{"formula": "FeCrO4(OH)", "sg": "P-1, no. 2", "xc": "r2SCAN+U", "formation energy [eV/atom]": -1.6}
{"formula": "tellurium(VI) oxide", "sg": "R-3c, no. 167", "case": "start: r²SCAN", "xc": "GW (G₀W₀@r2SCAN)", "calculated band gap [eV]": 3.4, "measured": "band gap = 3.25 eV (VF3-type rhombohedral (phase I, beta-TeO3), powder)"}
{"formula": "ScAuGe", "sg": "P63mc, no. 186", "xc": "r2SCAN", "net magnetic moment [μB/atom]": 0.0}
{"formula": "HoRhIn", "sg": "P-62m", "xc": "r2SCAN", "volume [Å³/atom]": 21, "measured": "volume = 20.72 Å³/atom (diffraction)"}
{"formula": "LaNi13", "sg": "Fm-3c, no. 226", "xc": "r2SCAN+rVV10", "remark": "the magnetic order is undecided", "net magnetic moment [μB/atom]": 0.6}
{"formula": "FeCoSi", "sg": "Pnma", "xc": "PBE", "formation energy [eV/atom]": -0.4}
{"formula": "Ba7NiIn2", "sg": "Imm2", "xc": "r2SCAN", "largest atomic moment [μB]": 0.15, "magnetisation [T]": 0.00, "size of the spin polarisation at Fermi level [%]": 0.0, "lead of parallel spins over the best other order [meV per magnetic atom]": -16}
{"formula": "CsKFe2S4", "sg": "C2", "xc": "r2SCAN", "volume [Å³/atom]": 26}
{"formula": "C16 Zr2Ni", "xc": "PBE", "bulk modulus [GPa]": 119, "measured": "bulk modulus = 119 GPa (CuAl2 type (C16), extrapolated to 0 K)"}
{"formula": "CaBe2B2N4", "sg": "P4/m, no. 83", "xc": "PBE", "formation energy [eV/atom]": -0.9}
{"formula": "Sr2NiPtO6", "sg": "C2/m, no. 12", "xc": "r2SCAN+U", "volume [Å³/atom]": 12}
{"formula": "La3Pb5", "sg": "Cmcm", "xc": "r2SCAN", "density [g/cm³]": 9.64, "cohesive energy [eV/atom]": 3.91, "states at Fermi level [per eV per atom]": 0.682}
{"formula": "Ca3(SO4)2(TeO3)", "sg": "P1, no. 1", "xc": "r2SCAN", "formation energy [eV/atom]": -2.2}
{"formula": "KSrCl3", "sg": "Cmcm", "xc": "GW (G₀W₀@r2SCAN)", "calculated band gap [eV]": 8.5}
{"formula": "La4CdZnO6S2", "sg": "I-4m2", "xc": "HSE06", "calculated band gap [eV]": 2.5}
{"formula": "Mn2Tc3O8", "sg": "R3m", "xc": "r2SCAN+U", "density [g/cm³]": 5.75, "energy above competing phases [meV/atom]": 86}
{"formula": "Li3Sc(BO3)2", "sg": "P21/c, no. 14", "xc": "DD-r2SCANH", "calculated band gap [eV]": 8.8}
{"formula": "stishovite (silicon(IV) oxide)", "sg": "P42/mnm, no. 136", "xc": "r2SCAN", "formation energy [eV/atom]": -2.9, "measured": "formation enthalpy = -874.4 kJ/mol (stishovite, 298 K)"}
{"formula": "CaPt", "sg": "P63/mmc, no. 194", "xc": "PBE", "volume [Å³/atom]": 25}
{"formula": "Bi2O2(SeO3)", "sg": "Aem2, no. 39", "xc": "r2SCAN", "volume [Å³/atom]": 15}
{"formula": "LiTiF4", "sg": "I41md", "xc": "r2SCAN+rVV10", "volume [Å³/atom]": 11}
{"formula": "Lu3TeS2Br3", "sg": "P21/m", "xc": "r2SCAN+D4", "density [g/cm³]": 5.83, "energy above competing phases [meV/atom]": 12}
{"formula": "arsenic anhydride", "sg": "C2/c, no. 15", "xc": "diffusion Monte Carlo on cohesion (with LDA's fixed nodes, against r2SCAN)", "correction by diffusion Monte Carlo to the cohesive energy [eV per atom]": 0.06}
{"formula": "CoNiSi", "sg": "P-62m, no. 189", "xc": "PBE", "shear modulus [GPa]": 57.9, "Young's modulus [GPa]": 158}
{"formula": "KLi2Bi", "sg": "Fm-3m, no. 225", "xc": "PBE", "density [g/cm³]": 4.32, "energy above competing phases [meV/atom]": 65, "cohesive energy [eV/atom]": 2.09}
{"formula": "BiUTaO6", "sg": "P-1", "xc": "r2SCAN", "volume [Å³/atom]": 14}
{"formula": "BaCrF6", "sg": "C2/m, no. 12", "xc": "r2SCAN+U", "density [g/cm³]": 4.53, "energy above competing phases [meV/atom]": -89}
{"formula": "NaBC", "sg": "P-6m2", "xc": "HSE06", "calculated band gap [eV]": 0.9}
{"formula": "K2CuAlP2", "sg": "P42/m, no. 84", "xc": "HSE06", "net magnetic moment [μB/atom]": 0.0}
{"formula": "KMn3CuP3", "sg": "Pmm2, no. 25", "xc": "r2SCAN", "remark": "the magnetic order is undecided", "net magnetic moment [μB/atom]": 0.5}
{"formula": "VRe3", "sg": "Pm-3n, no. 223", "xc": "r2SCAN", "net magnetic moment [μB/atom]": 0.0}
{"formula": "Cs4BiCl", "sg": "I41/amd, no. 141", "xc": "r2SCAN+rVV10", "calculated band gap [eV]": 0.3}